Computed values

trigonal ScInGaN3 (scandium indium gallium nitride) (P3m1) (+2.25% equibiaxial strain in (0001)) was studied in PBEsol on HSE06 bands with spin–orbit coupling, where its electron mobility at 300 K (mean over directions) equals 812.8 cm²/(V s), its electron mobility at 300 K (in the strained plane, on average) equals 786.9 cm²/(V s), its electron mobility at 300 K (normal to the strained plane) equals 864.4 cm²/(V s), its hole mobility at 300 K (mean over directions) equals 53.62 cm²/(V s), its hole mobility at 300 K (in the strained plane, on average) equals 40.77 cm²/(V s) and its hole mobility at 300 K (normal to the strained plane) equals 79.31 cm²/(V s). Within PBEsol on HSE06 bands with spin–orbit coupling, B3 AlP is found to have an electron mobility at 300 K (mean over directions) of 525.2 cm²/(V s) and a hole mobility at 300 K (mean over directions) of 96.91 cm²/(V s). As measured, AlP (F-43m) has an electron mobility of 80 cm²/(V s) (zincblende, 300 K, high-purity). ZnO (zinc oxide) ([0001] axis strained uniaxially by +0.75%) was studied in PBEsol on HSE06 bands with spin–orbit coupling, where its electron mobility at 300 K (mean over directions) equals 306.7 cm²/(V s), its electron mobility at 300 K (along the stress) equals 268.7 cm²/(V s) and its electron mobility at 300 K (across the stress, on average) equals 325.7 cm²/(V s). Experiment gives unstrained ZnO (zincite, P63mc) an electron mobility of 200 cm²/(V s) (lattice mobility). Within PBEsol on HSE06 bands with spin–orbit coupling, rhombohedral ZnSiN2 (R3m) is found to have an electron mobility at 300 K (mean over directions) of 781.9 cm²/(V s), an electron mobility at 300 K (in the basal plane) of 923.8 cm²/(V s), an electron mobility at 300 K (along c) of 498.3 cm²/(V s), an electron mobility at 300 K (in the strained plane, on average) of 711.0 cm²/(V s), an electron mobility at 300 K (normal to the strained plane) of 923.8 cm²/(V s) and a hole mobility at 300 K (mean over directions) of 50.86 cm²/(V s). Within PBEsol on HSE06 bands with spin–orbit coupling, antifluorite Na2Se (Fm-3m) (at 1 GPa) is found to have an electron mobility at 300 K (mean over directions) of 117.3 cm²/(V s). Within PBEsol on HSE06 bands with spin–orbit coupling, tetragonal AlB2N2P (I-4m2) is found to have an electron mobility at 300 K (mean over directions) of 515.7 cm²/(V s), an electron mobility at 300 K (in the basal plane) of 690.5 cm²/(V s), an electron mobility at 300 K (along c) of 166.2 cm²/(V s), a hole mobility at 300 K (mean over directions) of 177.6 cm²/(V s), a hole mobility at 300 K (in the basal plane) of 225.4 cm²/(V s) and a hole mobility at 300 K (along c) of 82.19 cm²/(V s). Within PBEsol on HSE06 bands with spin–orbit coupling, Zn2STe (P3m1) (+1% biaxial strain in the (0001) plane) is found to have an electron mobility at 300 K (mean over directions) of 424.2 cm²/(V s), an electron mobility at 300 K (in the strained plane, on average) of 402.7 cm²/(V s), an electron mobility at 300 K (normal to the strained plane) of 467.1 cm²/(V s), a hole mobility at 300 K (mean over directions) of 143.6 cm²/(V s), a hole mobility at 300 K (in the strained plane, on average) of 200.5 cm²/(V s) and a hole mobility at 300 K (normal to the strained plane) of 29.79 cm²/(V s). GaB2N2P (I-4m2) (+1.2% biaxial strain in the (001) plane) was studied in PBEsol on HSE06 bands with spin–orbit coupling, where its electron mobility at 300 K (mean over directions) equals 213.6 cm²/(V s), its electron mobility at 300 K (in the strained plane, on average) equals 301.0 cm²/(V s), its electron mobility at 300 K (normal to the strained plane) equals 38.70 cm²/(V s), its hole mobility at 300 K (mean over directions) equals 177.8 cm²/(V s), its hole mobility at 300 K (in the strained plane, on average) equals 208.0 cm²/(V s) and its hole mobility at 300 K (normal to the strained plane) equals 117.3 cm²/(V s). ZnSe (zinc selenide) (at 4 gigapascals) was studied in PBEsol on HSE06 bands with spin–orbit coupling, where its electron mobility at 300 K (mean over directions) equals 877.9 cm²/(V s) and its hole mobility at 300 K (mean over directions) equals 98.10 cm²/(V s). When ZnSe (F-43m) is measured, the electron mobility is 530 cm²/(V s) (300 K, undoped) and the hole mobility is 28 cm²/(V s) (300 K, undoped). Within PBEsol on HSE06 bands with spin–orbit coupling, cubic InB3N4 (P-43m) (+0.75% equibiaxial strain in (001)) is found to have an electron mobility at 300 K (mean over directions) of 109.8 cm²/(V s), an electron mobility at 300 K (in the strained plane, on average) of 146.9 cm²/(V s) and an electron mobility at 300 K (normal to the strained plane) of 35.52 cm²/(V s). Within PBEsol on HSE06 bands with spin–orbit coupling, zinc-blende GaP (F-43m) is found to have an electron mobility at 300 K (mean over directions) of 278.7 cm²/(V s) and a hole mobility at 300 K (mean over directions) of 239.3 cm²/(V s). Experimentally, it has an electron mobility of 200 cm²/(V s) (zincblende, 300 K) and a hole mobility of 135 cm²/(V s) (295 K, Hall mobility). zinc-blende CdSe (F-43m) (at 1 GPa) was studied in PBEsol on HSE06 bands with spin–orbit coupling, where its electron mobility at 300 K (mean over directions) equals 762.6 cm²/(V s) and its hole mobility at 300 K (mean over directions) equals 54.47 cm²/(V s). Experimentally, CdSe (zincblende, F-43m) at ambient pressure has a hole mobility of 10 cm²/(V s) (intrinsic). Experimentally, CdSe (β, F-43m) at ambient pressure has an electron mobility of 500 cm²/(V s) (single crystal, 300 K, largest measured, nearly pure). antifluorite Mg2Si ([111] axis strained uniaxially by +3%) was studied in PBEsol on HSE06 bands with spin–orbit coupling, where its electron mobility at 300 K (mean over directions) equals 402.8 cm²/(V s), its electron mobility at 300 K (along the stress) equals 593.5 cm²/(V s), its electron mobility at 300 K (across the stress, on average) equals 307.5 cm²/(V s), its hole mobility at 300 K (mean over directions) equals 187.5 cm²/(V s), its hole mobility at 300 K (along the stress) equals 64.24 cm²/(V s) and its hole mobility at 300 K (across the stress, on average) equals 249.1 cm²/(V s). In the lab, unstrained Mg2Si (Fm-3m) shows an electron mobility of 400 cm²/(V s) (298 K). In the lab, unstrained Mg2Si (antifluorite, Fm-3m) shows a hole mobility of 70 cm²/(V s) (298 K). trigonal ordered Mg0.5Zn0.5O (P3m1) (+2% equibiaxial strain in (0001)) was studied in PBEsol on HSE06 bands with spin–orbit coupling, where its electron mobility at 300 K (mean over directions) equals 160.6 cm²/(V s), its electron mobility at 300 K (in the strained plane, on average) equals 188.9 cm²/(V s) and its electron mobility at 300 K (normal to the strained plane) equals 103.8 cm²/(V s). rutile GeO2 (+1% equibiaxial strain in (001)) was studied in PBEsol on HSE06 bands with spin–orbit coupling, where its electron mobility at 300 K (mean over directions) equals 369.9 cm²/(V s), its electron mobility at 300 K (in the strained plane, on average) equals 325.6 cm²/(V s) and its electron mobility at 300 K (normal to the strained plane) equals 458.6 cm²/(V s). InN (indium nitride) (at 10 gigapascals) was studied in PBEsol on HSE06 bands with spin–orbit coupling, where its electron mobility at 300 K (mean over directions) equals 2856 cm²/(V s), its electron mobility at 300 K (in the basal plane) equals 3184 cm²/(V s), its electron mobility at 300 K (along c) equals 2199 cm²/(V s), its hole mobility at 300 K (mean over directions) equals 51.42 cm²/(V s), its hole mobility at 300 K (in the basal plane) equals 59.50 cm²/(V s) and its hole mobility at 300 K (along c) equals 35.27 cm²/(V s). In experiments on InN (P63mc) at ambient pressure, the electron mobility is 3100 cm²/(V s) (300 K). In experiments on InN (wurtzite, P63mc), the electron mobility is 3200 cm²/(V s) (298 K, low doping). In experiments on InN (wurtzite, P63mc) at ambient pressure, the hole mobility is 30 cm²/(V s) (300 K). Within PBEsol on HSE06 bands with spin–orbit coupling, Ge (+0.75% equibiaxial strain in (001)) is found to have an electron mobility at 300 K (mean over directions) of 6763 cm²/(V s), an electron mobility at 300 K (in the strained plane, on average) of 6616 cm²/(V s), an electron mobility at 300 K (normal to the strained plane) of 7057 cm²/(V s), a hole mobility at 300 K (mean over directions) of 5841 cm²/(V s) and a hole mobility at 300 K (in the strained plane, on average) of 3987 cm²/(V s). As measured, unstrained Ge (Fd-3m) has a hole mobility of 1900 cm²/(V s) (bulk). As measured, unstrained Ge (diamond structure, Fd-3m) has an electron mobility of 3800 cm²/(V s) (298 K).